Computed values

| compound | symmetry | system | method | volume [Å³ per atom] | expt. |
|---|---|---|---|---|---|
| Ga₃PAs₂ | #186 | -0.8% equibiaxial strain in (10-10) | PET-MAD-S 1.6 (machine-learned potential) | 21.7 | - |
| titanium aluminum carbide (Ti₃Al₃C₅) | #194 | -1% equibiaxial strain in (0001) | DFT-PBEsol | 10.4 | - |
| Na-Mg-V compound NaMg₁₄V | #187 | - | MACE-MPA-0 (machine-learned potential) | 22.8 | - |
| cesium thallium titanium fluoride (CsTlTiF₆) | #156 | - | DFT-PBEsol | 17.8 | - |
| PbSi₄C₃Ge₂ | #160 | at p = 2 GPa | GFN1-xTB (tight binding) | 15.8 | - |
| delta-MoN | #186 | - | PET-OMAD-S (machine-learned potential) | 9.8 | volume 10.01 Å³/atom (diffraction) |
| β-Ga2Se3 | Cc | -1.5% biaxial strain in the (001) plane | PET-MAD-S 1.6 (machine-learned potential) | 24.6 | unstrained Ga2Se3 (Cc): volume 24.56 Å³/atom (diffraction) |
| GeYSbS₄ | #119 | at p = 3 GPa | DFT (LDA) | 21.2 | - |
| Ti-Au compound TiAu₄ | #87 | - | PET-OMat-S (machine-learned potential) | 17.3 | - |
| ordered MgS₀.₈Se₀.₂ | #160 | - | PET-OMat-S (machine-learned potential) | 23.8 | - |
| ordered Sn₀.₅Ge₀.₅ | #216 | at p = 1 GPa | DFT-PBEsol | 28.0 | - |
| niobium vanadium oxide (NbVO₅) | #31 | - | DFT-PBE | 13.5 | - |
| scandium manganese tin carbide (ScMn₅Sn₂C₂) | #139 | - | DFT-PBE | 14.2 | - |
| Ba2YTaO6 | P4/mmm | -2% uniaxial strain along [110] | CHGNet 0.3.0 (machine-learned potential) | 15.5 | - |
| In₂AlGaP₃As | #38 | - | AM05 | 23.4 | - |
| A-Nd₂O₃ | - | +1.5% equibiaxial strain in (0001) | PET-OMat-S (machine-learned potential) | 15.9 | unstrained Nd2O3 (P321): volume 15.35 Å³/atom (diffraction) |
| In | Pm-3m | - | DFT (LDA) | 26.5 | In (I4/mmm): volume 26.02 Å³/atom (diffraction) |
| lanthanum yttrium gallium oxide (LaYGa₂O₆) | #123 | - | DFT-PBE | 11.7 | - |
| ordered Hf₀.₅Ti₀.₅C | #166 | - | DFT-PBEsol | 11.1 | - |
| PbBr2 | Cmce | - | DFT (LDA) | 33.0 | PbBr2 (Pnma): volume 30.34 Å³/atom (diffraction) |
| hafnium aluminum nitride (HfAlN) | #157 | - | MACE-MPA-0 (machine-learned potential) | 13.0 | - |
| In₂Al₄N₅P | #156 | +1% equibiaxial strain in (0001) | PET-MAD-S 1.6 (machine-learned potential) | 13.6 | - |
| Pb₂SeCTe₅ | #156 | at p = 2 GPa | rev-vdW-DF2 | 27.4 | - |
| GeBi₂Te₄ | #166 | +2% equibiaxial strain in (0001) | rev-vdW-DF2 | 33.1 | unstrained GeBi2Te4 (R-3m): volume 29.61 Å³/atom (diffraction) |